orthorhombic O5Ta2 (space group Cmmm), +1.5% equibiaxial strain in (001) / r²SCAN / volume per atom 14 Å³ per atom [measured: unstrained O5Ta2 (Pmmm): volume 12.73 Å³/atom (diffraction)]
rhombohedral AsGa4P2Sb (space group R3m), using the In4P2AsSb cell parameters / PBEsol+D3 / calculated energy band gap 0.0 eV
tetragonal Ge5SiSn2 (space group I-42m), -1% equibiaxial strain in (001) / DFT-LDA / strain-induced change in total energy 1.850 meV atom⁻¹ / mean in-plane stress (negative in compression) -1.241 GPa
KCa4AsO3 (space group P-6m2) / GGA-PBE / volume per atom 25 Å³ per atom
A15 Nb3Sb, +1.6% axial strain in the [001] direction / GGA-PBE / density 8.936 g/cm³ / average distance from each atom to its closest neighbor 2.719 Å / minimum distance from Nb to its nearest neighbors 2.623 Å / longest Nb–neighbour distance in the first coordination sphere 3.271 Å / ⟨ε⊥⟩ -0.375 % [measured: unstrained Nb3Sb (β-W, Pm-3n): density 8.83 g/cm³]
monoclinic MoO6W (space group P21/m), +3% equibiaxial strain in (001) / GGA-PBE / cell parameter a 6.908 Å / lattice parameter b 5.489 Å / unit-cell parameter c 6.517 Å / density 5.203 g/cm³ / average distance from each atom to its closest neighbor 1.830 Å / minimum distance from Mo to its nearest neighbors 1.721 Å
silver subfluoride (Ag2F) (space group P-3m1) / GGA-PBE / cell parameter a 3.046 Å / unit-cell parameter c 5.790 Å / density 8.379 g/cm³ / average distance from each atom to its closest neighbor 2.505 Å [measured: a = 2.989 Å (anti-CdI2 type), density 8.57 g/cm³]
C (space group Fd-3m), +3% biaxial strain in the (001) plane, other dimensions held / AIREBO (force field) / strain-induced change in total energy 35.59 meV atom⁻¹ / mean in-plane stress (negative in compression) 31.25 GPa
B1 ClLi, +3% equibiaxial strain in (111) / DFT-LDA (remark: without LO-TO splitting) / ω_max(Γ) 200 cm-1 [measured: ClLi (Fm-3m): highest zone-centre phonon 201 cm⁻¹ (film, far-infrared transmission)]
monoclinic GeO4Si (space group C2), +1.5% axial strain in the [001] direction / GGA-PBE / calculated energy band gap 4.4 eV
hexagonal B8CoTi3 (space group P6/mmm) / GGA-PBE / cell parameter a 3.041 Å / unit-cell parameter c 12.33 Å
rhombohedral O8Si3Zr (space group R3m), using the GeSi3O8 cell parameters / vdW-DF-C09 / average electron effective mass 0.71 m_e
rhombohedral ClGa2P (space group R3m) / PBE0@PBE / calculated energy band gap 3.0 eV
cubic O3SrTi, -1.5% axial strain in the [111] direction / GGA-PBEsol / strain-induced change in total energy 2.485 meV atom⁻¹ / uniaxial stress (tension positive) -4.333 GPa
GeO, 2D sheet, using the NiO cell parameters / HSE / calculated minimum direct band gap 2.816 eV
L12 Ni3Pt (space group Pm-3m) / EAM (force field) / volume per atom 11 Å³ per atom
In3TeSeS (space group Cm), +2% biaxial strain in the (100) plane / r2SCAN+rVV10 / hole conductivity effective mass (directional harmonic mean) 0.243 m_e
Ba2CrMnO6 (space group P-3m1), +1% biaxial strain in the (0001) plane / GGA-PBE / magnetization M 0.4 μB per atom
tetragonal La2Sb (space group I4/mmm), +0.8% equibiaxial strain in (001) / r²SCAN / DOS near EF (about ±0.2 eV) 1.212 states/eV per atom
tetragonal KO6TaTi2 (space group P4mm), under 5 GPa / r²SCAN (remark: not the ground state) / volume per atom 12 Å³ per atom
rhombohedral C2GeSi (space group R3m) / SevenNet-l3i5 (machine-learned potential) / volume per atom 11 Å³ per atom
monoclinic In2NiO4 (space group C2) / r²SCAN / magnetization M 0.0 μB per atom
orthorhombic BrF3 (space group Cmc21) / GW (G₀W₀@PBE) / calculated minimum direct band gap 5.585 eV
monoclinic Al2AsGaSb2 (space group Pm) / GGA-PBE / average electron effective mass 0.05 m_e